1. Ti$_{4}$Mo$_{2}$CN in #164, at 4 GPa: DFT-LDA calculated band gap 0.00 eV
2. B1 yttrium nitride: HSE06 hybrid DFT calculated band gap 1.08 eV [expt.: band gap 1.5 eV]
3. AlNbO4 in P-4m2, on the lattice of ScNbO4: vdW-DF2 calculated band gap 1.75 eV
4. clinopyroxene magnesium metagermanate in #15: DFT (PBEsol) calculated band gap 2.59 eV [expt.: MgGeO3 (Pbca): optical gap 5.68 eV (polycrystal, 295 K, diffuse reflectance)]
5. NaLiTa$_{2}$O$_{6}$ in #146: HSE06@PBE calculated band gap 5.17 eV
6. ZrSnS$_{2}$Se$_{2}$ in #10, (100) in-plane biaxial strain of +3%: optB86b-vdW calculated band gap 0.00 eV
7. CdP$_{2}$O$_{6}$ (cadmium metaphosphate) in #15, constrained to the ZnP$_{2}$O$_{6}$ lattice: DFT (PBE) calculated band gap 4.38 eV
8. ScCuZr$_{2}$O$_{6}$ in #121: optB88-vdW calculated band gap 0.90 eV